DFT results

| Crystal | Symmetry | Case | Theory | Remark | Result | experimental value |
|---|---|---|---|---|---|---|
| ordered Cs2TlRhBr0.5Cl5.5 | P4mm | long dopant–dopant distance | TM | - | computed largest gap near E_F 1.608 eV; computed E_gap (HOMO-LUMO) 1.608 eV | - |
| θ-CuGa2 | P4/mmm | - | DFT (r2SCAN) | - | volume 15.2 Å3/atom | volume 15.59 Å³/atom (diffraction) |
| (001) MnGaSn surface | I4/mmm | 18.3 Å thick film | PET-OMat-S (machine-learned potential) | - | surface energy γ 0.56 J/m2 | - |
| Ba2OFAt | C2/m | neutral vacant fluorine site, 30-site supercell, all Δμ = 0 relative to the elemental phases | DFT (r2SCAN) | doubtful: it includes the strain energy of another functional's geometry | energy of formation 6.52 eV | - |
| Al3BP2As2 | Pmm2 | - | DSH | - | computed largest gap near E_F 1.666 eV; computed E_gap (HOMO-LUMO) 1.666 eV | - |
| InGa3N2As2 | Cmm2 | neutral Ga vacancy (site 2 of 2), 32-atom cell, from the pure elements | r²SCAN+SOC | doubtful: it includes the strain energy of another functional's geometry | energy of formation 1.05 eV | - |
| InGaAs2 | P-4m2 | (100) surface, 10.4 Å film | DFT-PBEsol | - | surface energy γ 0.59 J/m2 | - |
| V5Pt4Ni | P4/mmm | - | DFT-PBEsol | - | computed band-gap energy 0.00 eV | - |
| (10-10) Ta2Mn3Si surface | P63/mmc | 8.3 Å thick film | HISS | - | computed band-gap energy 0.00 eV | - |
| NbWCo10Pt2Al2 | Imm2 | - | PET-OMat-S (machine-learned potential) | - | shear modulus (VRH average) 75.68 GPa; Hill-averaged Young's modulus 200.8 GPa; maximum zone-centre vibrational frequency of the computational cell 321.0 1/cm; mixing energy relative to NbCo5PtAl and WCo5PtAl in the Amm2 structure 0.161 meV per atom; ν_H 0.326; speed of sound (longitudinal, polycrystalline) 5.159 km/s | - |
| Hf4ZrBN4 | I4/m | - | DFT (r2SCAN) | - | average DOS within approximately ±0.4 eV of the Fermi level 0.234 states/eV per atom; mixing energy relative to Hf5BN4 and Zr5BN4 in the I4/m structure 1.251 meV per atom | - |
| Mg3Zn3S2Te4 | P1 | magnesium-site bismuth (next to 2 S and 2 Te), on 1 of 9 sublattice sites | DFT-PBEsol | - | total spin magnetic moment of the cell 0.941 μ_B; maximum local spin moment 0.238 μ_B | - |